Calculated properties

PET-OMat-S (machine-learned potential) run on spinel Cr2CdS4 (Fd-3m, cubic), +2.25% biaxial strain in the (001) plane (remark: without LO-TO splitting) finished: maximum zone-center phonon frequency (no LO-TO splitting) = 360 cm-1 [measured: unstrained Cr2CdS4 (cubic spinel, Fd-3m): highest zone-centre phonon 396 cm⁻¹ (single crystal, Raman scattering)]
WC run on NiCo2Fe (P4mm, tetragonal) (remark: doubtful: it includes the strain energy of another functional's geometry) finished: E_form = 0.00 eV per atom
r²SCAN run on matlockite PbFCl, -2.25% biaxial strain in the (001) plane finished: calculated electronic band gap = 3.83 eV [measured: unstrained PbFCl (P4/nmm): optical gap 4.59 eV (single crystal, transmission edge)]
revPBE run on ordered In0.8Al0.2N (I4/mmm, tetragonal) finished: atomic volume = 12.6 Å³ per atom
r²SCAN run on ordered Mg0.5Zn0.5O (R-3m, rhombohedral) finished: calculated minimum direct band gap = 3.449 eV [measured: Mg0.5Zn0.5O (alloy, P63mc): band gap 4.5 eV (film)]
PBE run on Tl2In2IClBr2 (P4mm) finished: unit cell dimension a = 5.771 angstrom, unit-cell edge length c = 8.492 angstrom, crystallographic density D_x = 5.640 g cm⁻³, average distance from each atom to its closest neighbor = 3.267 angstrom, shortest Br–X distance (X in the first shell) = 3.227 angstrom, first-shell Br bond distance (max.) = 4.348 angstrom
PBE run on Al2TaNbO8 (Cm), +1.5% biaxial strain in the (001) plane (remark: doubtful) finished: reciprocal of the direction-averaged inverse hole effective mass = 3.123 m_e
PBEsol run on Ti2V2Si3Pd (Pmmm) finished: E_form = -0.53 eV per atom